1. Ni4CdP3 in Imm2: DFT (r2SCAN) interband part of Im ε(ω) at a photon energy of 0.5 eV 36, interband part of Im ε(ω) at a photon energy of 0.75 eV 55, interband part of Im ε(ω) at a photon energy of 1 eV 35, interband part of Im ε(ω) at a photon energy of 1.25 eV 34, interband part of Im ε(ω) at a photon energy of 1.5 eV 28, interband part of Im ε(ω) at a photon energy of 2 eV 20
2. LiEuPSe₄ in Ama2: r²SCAN+rVV10 computed smallest direct gap 0.12 eV; vs measured: optical gap 2.0 eV (at an unstated temperature)
3. Hf₆GeBi₂ in P-62m: DFT (r2SCAN) V/N 21.8 Å³ per atom
4. KEuCu2Te4 in P4mm: r²SCAN+rVV10 V/N 26.8 Å³ per atom